At the PBEsol+SOC level, V5Pd (P4/mmm) (on the lattice of Ti5Pd) shows a calculated electronic band gap of 0.0 eV.
According to DD-r2SCANH, Ba2SiO4 (Fddd) (on the lattice of Sr2SiO4) has a calculated electronic band gap of 7.6 eV.
According to HSE06 hybrid DFT, Sc2MnAgC (P4/mmm) (+1.5% [001] uniaxial strain, lateral dimensions fixed) has a calculated electronic band gap of 0.0 eV.
According to TPSS, Y2PdAg (Fm-3m) has a calculated electronic band gap of 0.0 eV.
According to DFT (PBEsol), BiGaSO6 (P312) has a calculated electronic band gap of 2.4 eV.
At the DFT (PBEsol) level, RbScGeBr6 (P312) shows a calculated electronic band gap of 2.7 eV.
At the optB88-vdW level, Ca2Rh3As (R-3m) shows a calculated electronic band gap of 0.0 eV.
According to MN12-SX, NaAlSeS (C2) has a calculated electronic band gap of 3.9 eV.
According to DSH, BeZn3Te4 (I-42m) (under biaxial strain of -1% in the (001) plane) has a calculated electronic band gap of 3.0 eV.
According to DFT-LDA, Tl2O (P-3m1) (lattice fixed to that of Cs2O) has a calculated electronic band gap of 0.2 eV.
At the WC level, MgSn3 (I4/mmm) shows a calculated electronic band gap of 0.0 eV.
At the DFT (PBEsol) level, B20 RuGe (P213) (-3% [001] uniaxial strain) shows a calculated electronic band gap of 0.0 eV. In experiments on unstrained RuGe (B20 cubic, P213), the band gap is 0.15 eV (ceramic, electrical resistivity).